Simulation summary

crystal	space group	system	theory	remark	result	experiment
BiSbTe3	Cm	-	LDA	doubtful	density of states within about 0.2 eV of the Fermi level 0.053 states/eV per atom	-
tetragonal CdSnO2	P4mm	keeping the MgSnO2 lattice	HSE06@PBE	-	calculated smallest direct gap 1.562 eV	-
tetragonal CsPbIBr2	P4/mmm	-	LDA	-	formation energy -1.4 eV per atom	-
tetragonal ordered TlCl0.5Br0.5	P4/mmm	-	PBE	-	mean electronic relative permittivity 5.402; long-wavelength refractive index (mean over directions) 2.324	-
rutile SnO2	-	-0.75% axial strain in the [100] direction	PBEsol	-	volume 12 Å³ per atom	unstrained SnO2 (P42/mnm): volume 11.91 Å³/atom (diffraction)
FeNiB2	Amm2	-1% uniaxial strain along [010]	r²SCAN	-	density of states within about 0.2 eV of the Fermi level 0.265 states/eV per atom; mean Fermi velocity 4.651 10⁵ m/s; spin polarisation near the Fermi level 19.43 %; largest spin moment on one atom 1.434 μB	-
cubic perovskite SrZrO3	-	-	r²SCAN	-	volume 14 Å³ per atom	SrZrO3 (Pnma): volume 13.79 Å³/atom (diffraction)
rhombohedral Ag6InAuS4	R-3	-	HSE06@PBE	-	calculated band gap 1.2 eV	-
tetragonal CaAl2ZrO6	P4/mmm	keeping the SrAl2ZrO6 lattice	r²SCAN	-	mean distance to the nearest neighbour 1.983 Å; mean distance from the Ca site to its 12 nearest neighbours 2.708 Å	-
ZrSnSe4	-	2D sheet, +0.5% in-plane uniaxial strain perpendicular to the shortest lattice vector	r²SCAN	-	density of states within about 0.2 eV of the Fermi level 0.160 states/eV per atom	-
tetragonal ordered Sn0.1Si0.4Ge0.5	I-4	-	HSE06@PBE	-	calculated smallest direct gap 1.781 eV	-
hexagonal TaVN2	P-6m2	-	RPBE	-	calculated band gap 0.0 eV	-
orthorhombic MgGeN2	Pna2_1	-1.5% isotropic strain within the (001) plane	PBEsol	-	calculated smallest direct gap 2.921 eV	MgGeN2 (Pna21): band gap 4.28 eV (film, optical transmittance)
tetragonal Pb3Sn2Se2Te3	I4mm	+1.5% axial strain in the [110] direction	PBEsol	doubtful: the gap is so narrow that the bands may be inverted	electron effective mass 0.53 electron masses	-
rhombohedral SbFeO3	R3m	+3% axial strain in the [1-100] direction	LAK	-	magnetic moment 1.0 μB per atom	-
trigonal ordered Cd0.25Zn0.75Te	P3m1	+1.5% axial strain in the [0001] direction	PBE0	-	calculated band gap 2.2 eV	-
tetragonal SrNi2As2	I4/mmm	+2.4% isotropic strain within the (001) plane	PBE	-	volume 19 Å³ per atom	-
alpha-LiFeO2-type LiInO2	-	+3.6% biaxial strain in (100), no Poisson relaxation	PBEsol	doubtful	energy relative to the unstrained cell 16.75 meV/atom	-
IrPt2Ni2Si4	P3m1	-	rSCAN	-	density of states within about 0.2 eV of the Fermi level 0.405 states/eV per atom	-
Heusler VMn2Al	Fm-3m	-	r²SCAN	doubtful: the average over energy may be far from the value at the Fermi level itself, and can even change the other way	spin polarisation near the Fermi level 4.14 %	-
tetragonal Zn3SiO5	P4/nmm	-0.5% isotropic strain within the (001) plane	rigid-ion Morse (force field)	-	energy relative to the unstrained cell 0.341 meV/atom; mean in-plane stress, positive in tension -1.060 GPa	-
tetragonal GeSb2Se4	I-4m2	under an applied pressure of 4 GPa	WC	-	volume 25 Å³ per atom	-
hexagonal La4P2S3	P-6m2	-	MACE-MPA-0 (machine-learned potential)	-	lowest optical phonon at the zone centre (negative if imaginary) -30.03 cm⁻¹	-
orthorhombic TiSiO4	Cmmm	+1% axial strain in the [001] direction	LDA	-	volume 9 Å³ per atom	-